Computed values

* BaCoGa6 [P4/mmm, No. 123], under 10 GPa: GGA-PBEsol volume 17.0 Å³ per atom
* SrMnBi2 [I-4m2]: GGA-PBEsol largest spin moment on one atom 3.752 μB [experiment: SrMnBi2 (I4/mmm): ordered moment = 3.75 μB (single crystal, for Mn, 10 K, single-crystal neutron diffraction)]
* Co3PtSe4S4 [C2/m, No. 12]: PBEsol+DMFT calculated band gap 0.00 eV
* InCu5Sn2 [Pmm2, No. 25]: GGA-PBEsol density of states within about 0.2 eV of the Fermi level 0.294 states/eV per atom
* Pb2Cd2SSe3 [Cm, No. 8]: WC hole mass (harmonic mean over directions) 0.444 m_e
* Ni4AgGa [Cmmm, No. 65]: optB88-vdW (remark: doubtful: it includes the strain energy of another functional's geometry) energy of formation -0.01 eV per atom
* U3Si2B2 [I4/mmm, No. 139]: GGA-PBEsol net moment 0.16 μB per atom
* CdTl4P4Se [R3m]: PET-MAD-S 1.6 (machine-learned potential) energy of formation -0.03 eV per atom
* Ag7AuAl2Sb [Cm, No. 8]: GGA-PBEsol density of states within about 0.4 eV of the Fermi level 0.290 states/eV per atom
* 1T-PtS2: TASK (remark: doubtful) hole mass (harmonic mean over directions) 0.553 m_e
* Nb2CoNi2Si4 [P3m1, No. 156]: PET-OMat-S (machine-learned potential) bulk modulus 155 GPa
* SrPt3B [P4mm, No. 99], cell parameters taken from CaPt3B: SCAN density of states within about 0.2 eV of the Fermi level 0.336 states/eV per atom